Computed values

Within r2SCAN+rVV10, Eu₃HSCl₅ in No. 8 is found to have an enthalpy of formation of -2.3 eV/atom.
LaSbTe in No. 62 was studied in r2SCAN, where its reaction energy for loss of tellurium as a solid equals 1.39 eV/atom.
Within r2SCAN, FeNi₄P in No. 31 (remark: the magnetic order is undecided) is found to have a maximum local magnetic moment of 3.15 μB, a net magnetization of 0.00 T, an abs((N_↑ − N_↓)/(N_↑ + N_↓)) at EF of 0.0 % and a FM stabilisation energy against the most favourable competing order of -2 meV per magnetic atom.
Within r2SCAN+U, Rb₂LiFeF₆ in No. 225 is found to have an average volume per atom of 14 Å3/atom. As measured, Rb2LiFeF6 (R-3m) has a volume of 14.37 Å³/atom (diffraction).
NiTeO₄ in No. 113 was studied in r2SCAN+U, where its volumetric mass density equals 6.33 g/cm^3 and its ΔE vs. competing phases equals 22 meV/atom.
Within r2SCAN, Na2CoSe2 in Ibam is found to have a volumetric mass density of 3.81 g/cm^3 and an atomisation energy per atom of 3.29 eV/atom.
Ba₂CdSb₂ in No. 72 was studied in r2SCAN, where its average volume per atom equals 38 Å3/atom.
MgCdTe₂ in No. 115 was studied in r2SCAN+rVV10, where its average volume per atom equals 34 Å3/atom.
CsCuZrTe3 in Cmcm was studied in HSE06, where its computed direct gap Eg^dir equals 0.20 eV.
Within PBE, RhTe₆Br₃ in No. 167 (no spin) is found to have an average volume per atom of 40 Å3/atom.
Within r2SCAN, LuFe4B in P6/mmm is found to have a net magnetic moment μ of 1.4 Bohr magnetons per atom. In experiments on it, the saturation moment per atom is 0.87 μB (CeCo4B type, 4.2 K).
Within PBE, NbFeAs in P-62m (no spin) is found to have an enthalpy of formation of -0.4 eV/atom.
Within HSE06, KNaMgH₄ in No. 107 is found to have a computed bandgap of 4.3 eV.
Within r2SCAN, CsRbCr2F6 in P4/m is found to have a maximum local magnetic moment of 3.07 μB, a net magnetization of 0.00 T and a FM stabilisation energy against the most favourable competing order of -9 meV per magnetic atom.
Li₈MgGe in No. 129 was studied in PBE, where its enthalpy of formation equals -0.1 eV/atom.
Hg₂P₂Se₆ in No. 15 was studied in r2SCAN, where its computed direct gap Eg^dir equals 1.55 eV.